| Crystal | Space group | Case | Theory | Remark | Volume [Å³ per atom] | observed |
|---|---|---|---|---|---|---|
| chalcopyrite ZGP | I$\bar{4}$2d, tetragonal | geometry: r2SCAN | AFQMC | in a supercell of 8 atoms, carried to the infinite crystal by the RPA | 19.9 | volume = 20.05 Å³/atom (diffraction) |
| BaIrO3 | Pm-3m | - | B3LYP | - | 13.4 | volume = 13.79 Å³/atom (diffraction) |
| LiOH | P4/nmm | - | LAK | - | 8.7 | volume = 9.08 Å³/atom (diffraction) |
| cesium silver indium chloride double perovskite | Fm$\bar{3}$m, cubic | - | HSE06+D3 | - | 28.2 | volume = 28.68 Å³/atom (213 K, diffraction) |
| D022 tantalum trialuminide | - | - | BLYP | - | 16.4 | volume = 15.75 Å³/atom (293 K, diffraction) |
| CsCl-type ScPd | - | - | vdW-DF2 | - | 19.3 | volume = 17.69 Å³/atom (diffraction) |
| magnesium antimonide (Mg$_3$Sb$_2$) | P$\bar{3}$m1, trigonal | - | optB88-vdW | - | 26.4 | volume = 26.18 Å³/atom (diffraction) |
| MnP-type iridium monosilicide | Pnma, orthorhombic | - | MS2 | - | 13.9 | volume = 13.99 Å³/atom (diffraction) |
| LiBO2 | P21/c | - | r2SCAN+rVV10 | - | 8.9 | volume = 9.26 Å³/atom (diffraction) |
| BGSe (BaGa$_4$Se$_7$) | Pc, monoclinic | - | revPBE+D3 | - | 25.7 | volume = 26.01 Å³/atom (93 K, diffraction) |
| skutterudite rhodium triarsenide | - | - | r2SCAN | - | 19.2 | volume = 18.86 Å³/atom (diffraction) |
| manganese phosphorus trisulfide (MnPS$_3$) | C2/m, monoclinic | - | vdW-DF3-opt2 | - | 19.9 | - |
| Ca5(PO4)3F | P63/m | - | HSEsol | - | 12.2 | volume = 12.52 Å³/atom (diffraction) |
| rhombohedral bismuth(III) selenide | R$\bar{3}$m, rhombohedral | - | vdW-DF3-opt2 | - | 28.7 | volume = 28.38 Å³/atom (diffraction) |
| H-form tetraphosphorus decaoxide | - | - | revPBE+D3 | - | 14.2 | volume = 14.59 Å³/atom (diffraction) |
| disodium tungstate (Na$_2$WO$_4$) | Fd$\bar{3}$m, cubic | - | PBE+D3 | - | 13.6 | volume = 13.59 Å³/atom (298 K, diffraction) |
| Pb3 Y5 | P6$_3$/mcm, hexagonal | - | r2SCAN | - | 29.5 | - |
| orthorhombic OsB2 | Pmmn | - | r2SCAN | - | 9.2 | volume = 9.18 Å³/atom (diffraction) |
| Na2In2SiS6 | Cc | - | optB86b-vdW | - | 24.8 | volume = 24.43 Å³/atom (293 K, diffraction) |
| Ba3 Ho2 P4 S16 | Pbcn, orthorhombic | - | PBE+D3 | - | 24.1 | volume = 24.58 Å³/atom (293 K, diffraction) |
| NaGe3P3 | Pmc21 | - | vdW-DF2 | - | 24.9 | volume = 22.51 Å³/atom (93 K, diffraction) |
| sodium hexatitanate (Na$_2$Ti$_6$O$_{13}$) | C2/m, monoclinic | - | r2SCAN | - | 12.2 | volume = 12.20 Å³/atom (diffraction) |
| CsCl-type ScIr | - | - | PET-OMat (a learned potential that was trained on PBE), at its own relaxed structure and not DFT's | - | 16.8 | volume = 16.48 Å³/atom (diffraction) |
| titanium trisulfide (TiS$_3$) | P2$_1$/m, monoclinic | - | r2SCAN0 | - | 19.1 | volume = 18.12 Å³/atom (293 K, diffraction) |
| bismuth selenoiodide (BiSeI) | Pnma, orthorhombic | - | SCAN | - | 34.5 | volume = 32.34 Å³/atom (293 K, diffraction) |
| In4Te3 | Pnnm | - | r2SCANh | - | 33.3 | volume = 31.62 Å³/atom (diffraction) |
| B2 HfRu | Pm$\bar{3}$m, cubic | - | revPBE+D3 | - | 16.5 | volume = 16.90 Å³/atom (diffraction) |
| Bi2 Ge3 O9 | P6$_3$/m, hexagonal | - | vdW-DF2 | - | 16.4 | volume = 14.86 Å³/atom (diffraction) |
| rocksalt europium(II) sulfide | - | - | revPBE+D3 | - | 23.7 | volume = 26.58 Å³/atom (diffraction) |
| Ba2 In1 Sm1 Te5 | Cmc2$_1$, orthorhombic | - | vdW-DF-cx | - | 35.5 | volume = 35.76 Å³/atom (153 K, diffraction) |
| 1T-palladium ditelluride | - | - | PBE | - | 25.3 | volume = 23.90 Å³/atom (113 K, diffraction) |
| antifluorite lithium sulphide | Fm$\bar{3}$m, cubic | - | r2SCAN | - | 15.3 | volume = 15.62 Å³/atom (diffraction) |